Calculated properties

Crystal & Symmetry & Case & measured & Functional & Result \\
\hline
cubic O$_{2}$Zn & Pa$\bar{3}$ & $\mathrm{Ir_{Zn}}$, sublattice concentration 1/8 & - & r2SCAN meta-GGA & lattice constant a 4.887 Å; mean distance from the doped site to its 6 nearest neighbours 2.002 Å; change in volume per atom 0.862 % \\
O$_{2}$Ti(B) & - & $\mathrm{P_{O}}$ (site 2 of 4), sublattice concentration 1/24 & - & HSE06 hybrid DFT & lattice constant a 12.15 Å; lattice constant b 3.723 Å; lattice constant c 6.649 Å; mean distance from the doped site to its 2 nearest neighbours 2.335 Å; change in volume per atom 1.893 % \\
orthorhombic Au$_{2}$CsP & Cmcm & - & - & HSE06 hybrid DFT & lattice constant a 4.585 Å; lattice constant b 14.78 Å; lattice constant c 7.648 Å; density 7.147 g/cm³; mean distance to the nearest neighbour 2.700 Å; mean distance from P to its 4 nearest neighbours 2.361 Å \\
tetragonal Ag$_{4}$Pd$_{5}$Pt & P4/mmm & $\mathrm{Li_{Pd}}$ (site 1 of 3), sublattice concentration 1/20 & - & r2SCAN meta-GGA & lattice constant a 2.794 Å; lattice constant c 20.19 Å; mean distance from the doped site to its 12 nearest neighbours 2.812 Å; change in volume per atom -0.224 % \\
hexagonal Sn$_{6}$V$_{6}$Y & P6/mmm & - & a = 5.52, c = 9.168 Å (MgFe6Ge6-type hexagonal, single crystal, 300 K, single-crystal X-ray diffraction) & r2SCAN meta-GGA & lattice constant a 5.477 Å; lattice constant c 9.218 Å \\
tetragonal Al$_{5}$Cu$_{4}$Rh & P4/m & - & - & r2SCAN meta-GGA & lattice constant a 6.581 Å; lattice constant c 2.994 Å; density 6.301 g/cm³; mean distance to the nearest neighbour 2.551 Å; shortest distance between two atoms 2.550 Å \\
orthorhombic Ge$_{2}$Pt$_{5}$Si$_{3}$Ti$_{5}$ & Imm2 & $\mathrm{Hf_{Ti}}$ (site 1 of 3), sublattice concentration 1/10 & - & r2SCAN meta-GGA & lattice constant a 4.185 Å; lattice constant b 20.92 Å; lattice constant c 5.925 Å; mean distance from the doped site to its 4 nearest neighbours 2.611 Å; change in volume per atom 1.099 % \\
BaAuSn & Imm2 & - & - & r2SCAN meta-GGA & lattice constant a 4.989 Å; lattice constant b 8.258 Å; lattice constant c 8.555 Å; density 8.537 g/cm³; mean distance to the nearest neighbour 3.066 Å; shortest distance between two atoms 2.886 Å \\
Sc2Te3 & Immm & - & - & DFT (PBEsol) & lattice constant a 4.029 Å; lattice constant b 5.770 Å; lattice constant c 12.41 Å \\
Ru2IrCo3 & Amm2 & Ag substituting for Ru (site 1 of 2), 1 in 12 & - & r2SCAN meta-GGA & lattice constant a 4.174 Å; lattice constant b 2.666 Å; lattice constant c 13.42 Å; mean distance from the doped site to its 12 nearest neighbours 2.634 Å; change in volume per atom 0.794 % \\
A15 AlNb$_{3}$ & - & $\mathrm{Y_{Nb}}$, sublattice concentration 1/24 & - & r2SCAN meta-GGA & lattice constant a 5.219 Å; mean distance from the doped site to its 14 nearest neighbours 3.127 Å; change in volume per atom 2.072 % \\
Cs2PtP2 & Cmcm & - & - & r2SCAN meta-GGA & lattice constant a 6.862 Å; lattice constant b 14.85 Å; lattice constant c 6.348 Å \\
rhombohedral C$_{2}$Sc$_{3}$ & R$\bar{3}$c & $\mathrm{Hf_{Sc}}$, sublattice concentration 1/18 & - & r2SCAN meta-GGA & lattice constant a 5.715 Å; lattice constant c 16.14 Å; mean distance from the doped site to its 4 nearest neighbours 2.288 Å; change in volume per atom -0.140 % \\
tetragonal MnNi$_{2}$Pd & P4/mmm & - & - & DFT (PBEsol) & lattice constant a 3.642 Å; lattice constant c 3.619 Å \\
In2Ga4N5As & P3 & - & - & r2SCAN meta-GGA & lattice constant a 5.958 Å; lattice constant c 5.530 Å \\
trigonal C$_{5}$Mo$_{4}$SiW$_{2}$ & P3m1 & - & - & r2SCAN meta-GGA & lattice constant a 2.929 Å; lattice constant c 17.87 Å \\
hexagonal Ag$_{2}$Au$_{3}$Bi$_{3}$ & P6$_{3}$/mcm & - & - & r2SCAN meta-GGA & lattice constant a 8.541 Å; lattice constant c 5.753 Å \\
orthorhombic La$_{2}$Pt$_{5}$Zn$_{5}$ & Pmmm & $\mathrm{Fe_{Pt}}$ (next to 6 Zn), sublattice concentration 1/10 & - & r2SCAN meta-GGA & lattice constant a 4.284 Å; lattice constant b 5.342 Å; lattice constant c 9.524 Å; mean distance from the doped site to its 6 nearest neighbours 2.712 Å; change in volume per atom -0.013 % \\
tetragonal Ni$_{3}$Pt & I4/mmm & - & - & r2SCAN meta-GGA & lattice constant a 3.626 Å; lattice constant c 14.45 Å \\
4H-CSi & P6$_{3}$mc & $\mathrm{As_{C}}$ (site 2 of 2), sublattice concentration 1/36 & - & r2SCAN meta-GGA & lattice constant a 3.099 Å; lattice constant c 10.15 Å; mean distance from the doped site to its 4 nearest neighbours 2.206 Å; change in volume per atom 2.140 % \\
zeta-Cu$_{10}$Sn$_{3}$ & P6$_{3}$/m & $\mathrm{Au_{Cu}}$ (site 2 of 4), sublattice concentration 1/20 & - & r2SCAN meta-GGA & lattice constant a 7.324 Å; lattice constant c 7.916 Å; mean distance from the doped site to its 11 nearest neighbours 2.717 Å; change in volume per atom 2.064 % \\
Y5Au2Sb & I4/mcm & - & - & r2SCAN meta-GGA & lattice constant a 8.072 Å; lattice constant c 13.06 Å \\
β-Ge$_{2}$Mo & - & $\mathrm{Mn_{Ge}}$, 10% Mn-doped & - & DFT (PBEsol) & lattice constant a 3.282 Å; lattice constant c 8.235 Å; mean distance from the doped site to its 10 nearest neighbours 2.684 Å; change in volume per atom -0.354 % \\
Hg3ZrSe2Br6 & P21/c & - & a = 7.02, c = 13.51 Å (diffraction, on the paper's own axes) & r2SCAN meta-GGA & lattice constant a 7.087 Å; lattice constant b 7.717 Å; lattice constant c 13.67 Å; β of the conventional cell 91.44 ° \\
Al5P2Sb3 & I-4m2 & - & - & r2SCAN meta-GGA & lattice constant a 4.167 Å; lattice constant c 29.47 Å \\
tetragonal AgInMg$_{2}$S$_{4}$ & I$\bar{4}$2m & $\mathrm{Ga_{Mg}}$, sublattice concentration 1/10 & - & r2SCAN meta-GGA & lattice constant a 5.791 Å; lattice constant c 11.30 Å; mean distance from the doped site to its 4 nearest neighbours 2.432 Å; change in volume per atom 0.347 % \\
orthorhombic Ir$_{2}$Si & Pnma & - & - & r2SCAN meta-GGA & lattice constant a 5.281 Å; lattice constant b 3.985 Å; lattice constant c 7.668 Å \\
trigonal Hf$_{4}$S$_{5}$Se$_{3}$ & P3m1 & - & - & r2SCAN+D3(BJ) & lattice constant a 3.674 Å; lattice constant c 24.03 Å \\
Cu$_{2}$Te$_{3}$Ti & - & $\mathrm{I_{Te}}$ (next to 3 Cu and 2 Ti) in a sheet, 16.7% I-doped & - & r2SCAN meta-GGA & lattice constant a 3.901 Å; lattice constant b 11.26 Å; height between the outermost atoms 3.788 Å; mean distance from the doped site to its 5 nearest neighbours 2.852 Å; change in area per atom 1.081 % \\
tetragonal N$_{3}$Y$_{2}$Zr & I4/mmm & - & - & r2SCAN meta-GGA & lattice constant a 3.385 Å; lattice constant c 14.30 Å \\
AuSbTe & C2/c & - & a = 11.947, b = 4.481, c = 12.335 Å (single crystal, single-crystal X-ray diffraction, on the paper's own axes) & HSE06 hybrid DFT & lattice constant a 12.00 Å; lattice constant b 4.697 Å; lattice constant c 12.50 Å; density 8.722 g/cm³; mean distance to the nearest neighbour 2.713 Å; β of the conventional cell 105.1 ° \\
orthorhombic GeO$_{8}$Sn$_{3}$ & Pmmm & $\mathrm{P_{O}}$ (site 4 of 4), sublattice concentration 1/16 & - & r2SCAN meta-GGA & lattice constant a 3.211 Å; lattice constant b 6.537 Å; lattice constant c 7.161 Å; mean distance from the doped site to its 3 nearest neighbours 2.172 Å; change in volume per atom 9.141 % \\